MgSnO2 (space group Ama2, orthorhombic) by HISS -> calculated band-gap energy 3.37 eV
LiTiP2O7 (space group P21), Ge substituting for P (site 2 of 2), 1 in 8 by PBEsol -> energy of substitution 1.06 eV
Sr2CuAgZn (space group Cm) by HISS -> density of states N(E) averaged over approximately E_F ± 0.4 eV 0.442 states/eV per atom, Sr2Cu2Zn–Sr2Ag2Zn mixing energy (Immm endmembers as reference) 7.614 meV per atom
NiTi (space group P21/m) by PBEsol -> density of states N(E) averaged over approximately E_F ± 0.2 eV 0.690 states/eV per atom, mean Fermi velocity ⟨v_F⟩ 2.093 10⁵ m/s
TiNiAl2 (space group Cmcm, orthorhombic) by HSE06 -> density of states N(E) averaged over approximately E_F ± 0.2 eV 0.380 states/eV per atom
Ba3Cr2O8 (space group R-3m) by PBEsol -> density of states N(E) averaged over approximately E_F ± 0.4 eV 0.398 states/eV per atom, electron spin polarization in an energy window around E_F 97.96 %, largest on-site spin moment 0.699 μ_B
SrLaSi3 (space group Cmcm), (100) surface, 9.0 Å film by MVS -> workfunction 3.63 eV
MgCdZnSe3 (space group P3m1, trigonal), point defect V_Se (q = 0) (next to 3 Cd and 1 Zn), pure-element reservoirs, 48-atom supercell by r2SCAN -> ΔE_f 2.91 eV
ZrCo3B2 (space group R-3m, rhombohedral), zirconium-site vanadium (site 1 of 2), on 1 of 6 sublattice sites by r2SCAN -> density of states N(E) averaged over approximately E_F ± 0.4 eV 0.479 states/eV per atom, electron spin polarization in an energy window around E_F 2.54 %, M_tot per cell 1.058 μ_B, largest on-site spin moment 1.392 μ_B
HfTa4VC4 (space group P2/m), B substituting for C (next to 2 Hf, 3 Ta and 1 V), 1 in 16 by r2SCAN -> density of states N(E) averaged over approximately E_F ± 0.4 eV 0.298 states/eV per atom
rock-salt lead polonide, (001) surface, 16.4 Å thin film by LAK -> calculated minimum vertical band gap 0.607 eV
SrScAgTe3 (space group P2_1/m, monoclinic) by HSE06 -> shortest interatomic distance 2.789 Å
ilmenite-type zinc tin trioxide, point defect C_Zn, on 1 of 8 sublattice sites by PBE0 (remark: doubtful) -> calculated largest gap near E_F 2.241 eV [observed: undoped ZnSnO3 (R-3): optical gap 3.7 eV (at an unstated temperature, by optical absorption)]
BaPo (barium polonide) (space group Fm-3m, cubic), (110) surface, 7.5 Å thin film by HSE06 -> conduction band minimum below the vacuum level 2.54 eV
SrAg5In, (100)-oriented film, ~7 Å thick, outermost Ag replaced by Hg by PBEsol -> avg. NN distance r_NN 2.872 Å, thickness excluding van der Waals radii 6.643 Å, substituent–host nearest-neighbor distance in the film 2.893 Å
In3Ga3Al2As8 (space group R3m, rhombohedral), point defect V_As (q = 0) (site 4 of 8), pure-element reservoirs, 64-atom supercell by r2SCAN (remark: doubtful) -> ΔE_f 2.51 eV